WTa₉ (space group Cmme) | r2SCAN | bulk modulus 210 GPa
Cs₂NO₃Cl (space group Pnma) | r2SCAN+rVV10 | bulk modulus 19 GPa
Li2Rh3Al5 (space group I4/m) | PBEsol | bulk modulus 141 GPa
MoPb₂O₄ (space group Pc) | r2SCAN+U | bulk modulus 31 GPa
ZnNiMg₂Ge₂ (space group P-4m2) | PBEsol | bulk modulus 82 GPa
Ti2CuAl5 (space group P4/mmm) | PBEsol | bulk modulus 119 GPa
WMoTe4 (space group Cm) | r2SCAN | bulk modulus 26 GPa
Al₅SiP₄ (space group R3m) | r2SCAN | bulk modulus 84 GPa
CaMnNI (space group Pmmn) | r2SCAN | bulk modulus 30 GPa
WFeBa₂O₆ (space group I4/mmm) | r2SCAN+U | bulk modulus 136 GPa
PHF₄ (space group Pbcm) | r2SCAN+rVV10 | bulk modulus 14 GPa
Al₂Co (space group Fm-3m) | PBEsol | bulk modulus 126 GPa
Ni2B (space group Fddd) | r2SCAN | bulk modulus 278 GPa; vs observed: Ni2B (I4/mcm): bulk modulus 236.8 GPa (powder, high-pressure X-ray diffraction)
PrNi2AlSi2 (space group Cmmm) | PBEsol | bulk modulus 140 GPa
CdNiO3 (space group R-3) | r2SCAN+U | bulk modulus 175 GPa
Pt₂ZrHfGe₂ (space group P-4m2) | r2SCAN | bulk modulus 160 GPa
Bi2Fe4O9 (space group Pbam) | r2SCAN+U | bulk modulus 89 GPa; vs observed: bulk modulus 74 GPa (X-ray diffraction in a diamond anvil cell)
Cu₃Si (space group P6₃/mmc) | r2SCAN | bulk modulus 165 GPa
HfTe (space group P-6m2) | r2SCAN+rVV10 | bulk modulus 112 GPa
AlZn₂Rh₃ (space group Cmmm) | r2SCAN | bulk modulus 203 GPa
LiBrO₃ (space group Pnma) | r2SCAN | bulk modulus 41 GPa
TiTa2 (space group P-3m1) | r2SCAN+D4 | bulk modulus 166 GPa
SiO2 (space group Fddd) | r2SCAN | bulk modulus 108 GPa; vs observed: SiO2 (amorphous): bulk modulus 36 GPa
cubic perovskite BiKO₃ (space group Pm-3m) | r2SCAN | bulk modulus 106 GPa
HfTi3OsIr3Sb4 (space group R3m) | r2SCAN | bulk modulus 169 GPa
Sr3LaTi4N8 (space group Pmm2) | r2SCAN | bulk modulus 138 GPa
Ag₃LiSi₂P₄ (space group C2) | r2SCAN | bulk modulus 82 GPa
Al₃ZnNiPr (space group P-6m2) | r2SCAN | bulk modulus 102 GPa
Lu₃O₄F (space group C2/c) | r2SCAN | bulk modulus 114 GPa
Be2AlVO6 (space group P-1) | r2SCAN | bulk modulus 189 GPa
SnCd₅Cs₂Se₈ (space group Cc) | r2SCAN+rVV10 | bulk modulus 31 GPa
Pb2Re2O9 (space group P-1) | r2SCAN | bulk modulus 14 GPa